DFT results

When Mo substituting for Hf in C15 HfZn2 [Fd-3m] (1 in 8) is calculated with LDA (remark: doubtful: it includes the strain energy of another functional's geometry), the substitution energy is 0.31 eV.
We ran PBEsol on the (100) AlGa4P5 surface [Imm2] (7.8 Å thick film) (remark: doubtful: it includes the strain energy of another functional's geometry) and found that its specific surface energy is 0.90 J/m².
We ran PBEsol on a neutral cadmium vacancy (V_Cd) in CdMgO3Zn [P3m1] (simulation box of 24 atoms) and found that its total spin magnetic moment of the cell is 2 μB and its maximum local spin moment is 0.225 μB.
We ran PBE on a selenium-for-arsenic substitution (Se_As) (8-fold site) in As3CsCu4 [P4/mmm] (on 1 of 12 sublattice sites) and found that its length of lattice vector a is 4.118 angstrom, its unit-cell edge length c is 10.20 angstrom, its ⟨d⟩ from the doped site to its 8 NNs is 2.601 angstrom and its change in average atomic volume is 0.638 %.
We ran MACE-MPA-0 (machine-learned potential) on a lead-for-magnesium substitution (Pb_Mg) in Li2Mg [Cmcm] (on 1 of 12 sublattice sites) and found that its substitution energy is -1.01 eV.
We ran PET-MAD-S 1.6 (machine-learned potential) on a neutral Te vacancy (next to 3 Ga) in Ge2SbGaTe5 [P3m1] (36-atom cell, from the pure elements) (remark: doubtful: it includes the strain energy of another functional's geometry) and found that its formation energy is 1.21 eV.
We ran PBE on HgZnSSe [R3m] (remark: doubtful: the gap is so narrow that the bands may be inverted) and found that its direction-averaged hole mass mh (harmonic mean) is 0.080 m_e.
When beta-Mn2V2O7 [C2/m] is calculated with PBE, the calculated energy band gap is 0.19 eV. When it is measured, the band gap is 1.75 eV (beta, monoclinic thortveitite-like, powder, UV-vis diffuse reflectance).
We ran HSE06 on the (11-20) surface of CdHgZnSe3 [P3m1] (8.4 Å film) and found that its calculated energy band gap is 2.05 eV.
When a carbon-for-nitrogen substitution (C_N) (site 1 of 8) in Ge3N8Sn3 [Pm] (dopant: C, 12.5%) is calculated with PBEsol, the length of lattice vector a is 8.423 angstrom, the b is 3.206 angstrom, the unit-cell edge length c is 8.598 angstrom, the ⟨d⟩ from the doped site to its 3 NNs is 2.044 angstrom and the change in average atomic volume is 2.534 %.
We ran PBEsol on a chlorine-for-oxygen substitution (Cl_O) (site 2 of 3) in Ir3O8Rh [Cmmm] (on 1 of 16 sublattice sites) and found that its length of lattice vector a is 6.329 angstrom, its b is 6.539 angstrom, its unit-cell edge length c is 6.335 angstrom, its ⟨d⟩ from the doped site to its 3 NNs is 2.200 angstrom and its change in average atomic volume is 3.751 %.
When the (100) Cu5Ir surface [C2/m] (18.8 Å thick film) is calculated with r²SCAN, the specific surface energy is 1.72 J/m².
We ran PBEsol on neutral antisite tin on the sulfur sublattice (Sn_S) in PbSSeSn [R3m] (simulation box of 28 atoms) and found that its average outward displacement of the defect's nearest neighbors is 0.072 angstrom and its maximum displacement of a host atom from its unrelaxed position is 0.097 angstrom.
When N substituting for O in HAlO2 [Pa-3] (1 in 16) is calculated with HSE06+D3(BJ), the calculated largest Eg near the Fermi energy is 3.722 eV, the calculated E_gap (HOMO-LUMO) is 3.172 eV, the total spin magnetic moment of the cell is 1 μB and the maximum local spin moment is 0.382 μB.
We ran HSEsol on a 2D sheet of Al2SeTe and found that its calculated energy band gap is 2.32 eV.
We ran RPBE on Li8Na4HgPb3 [Pm-3m] (remark: doubtful: it includes the strain energy of another functional's geometry) and found that its mixing energy relative to Li2NaPb and Li2NaHg in the Fm-3m structure is 2.255 meV/atom.